Task: estimate the HSE06 hybrid DFT result for LiO3 [Imm2, no. 44].
Answer: calculated bandgap energy 0.00 eV

Q: What does HSE06 hybrid DFT give for BY5 [C2/m, no. 12] (remark: doubtful: it relaxed to a cell whose proportions differ from the given one's by over 8%)?
A: The calculated bandgap energy is 0.00 eV.

Q: What does r2SCAN meta-GGA give for GeInN2Ti4 [P-6m2, no. 187]?
A: The calculated bandgap energy is 0.00 eV.

Task: estimate the TASK result for BiCsF6Zn [P312, no. 149].
Answer: calculated bandgap energy 6.42 eV

Task: estimate the optB86b-vdW result for CdRh5 [P4/mmm, no. 123].
Answer: calculated bandgap energy 0.00 eV

Q: What does HSE06 hybrid DFT give for Ga2AlSb3 [P3m1]?
A: The calculated bandgap energy is 0.80 eV.

Q: What does HISS+SOC give for Ba3O9SnTi2 [P-3m1, no. 164]?
A: The calculated bandgap energy is 4.75 eV.

Experiment gives unstrained Hf3N4 (cubic (c-Hf3N4), I-43d) a band gap of 1.8 eV.
Q: What does rMGGAC give for cubic Hf3N4 [I-43d, no. 220] (+1.5% strain applied along the [110] axis)?
A: The calculated bandgap energy is 1.51 eV.

Q: What does HISS give for wurtzite-kesterite Ag2S4SnZn?
A: The calculated bandgap energy is 2.44 eV.

Task: estimate the DFT (PBEsol) result for Sc2SiTe [R3m, no. 160].
Answer: calculated bandgap energy 0.00 eV

Q: What does r2SCAN+D3(BJ)-ATM give for Ba2LaTaO6 [R-3] (-1% biaxial strain in the (0001) plane)?
A: The calculated bandgap energy is 4.29 eV.

Q: What does AK13 give for CoKO2 [P4/nmm, no. 129] (-1% (001) biaxial strain) (remark: not the ground state)?
A: The calculated bandgap energy is 0.66 eV.

In experiments on MgO3Zn2 (alloy, P63mc), the band gap is 3.99 eV (film, optical transmission).
Q: What does HSE12s give for MgO3Zn2 [I-4m2, no. 119]?
A: The calculated bandgap energy is 3.58 eV.

Q: What does HISS give for NiRhSr [Imma, no. 74]?
A: The calculated bandgap energy is 0.00 eV.

Q: What does r2SCANh give for Cd2HfO4 [C2/m, no. 12]?
A: The calculated bandgap energy is 3.10 eV.

Task: estimate the HSE06 hybrid DFT result for Fr2Ga2P2O [C2/m].
Answer: calculated bandgap energy 1.83 eV

Q: What does DFT-LDA give for Al2S2Se [I41md, no. 109]?
A: The calculated bandgap energy is 2.70 eV.

Q: What does B3PW91 give for RbTaF6 [Fm-3m]?
A: The calculated bandgap energy is 8.86 eV.

Q: What does DFT (PBEsol) give for Cr2Ni [Fd-3m, no. 227]?
A: The calculated bandgap energy is 0.00 eV.

Q: What does HISS give for Be3HgS2Se2 [Pmm2, no. 25]?
A: The calculated bandgap energy is 2.76 eV.

Task: estimate the DD-RSH-CAM result for Be2GeP4Sn [I-4, no. 82].
Answer: calculated bandgap energy 1.65 eV

Task: estimate the N12 result for Cd2ZnZr2 [I4/mmm, no. 139].
Answer: calculated bandgap energy 0.00 eV

Task: estimate the rVV10 result for CaClI [C2/m, no. 12] (under an applied pressure of 0.5 GPa).
Answer: calculated bandgap energy 3.85 eV

Task: estimate the DFT (PBEsol) result for Hf3O2S2Sc [P3m1, no. 156] (using the ScHf3C2S2 cell parameters).
Answer: calculated bandgap energy 0.00 eV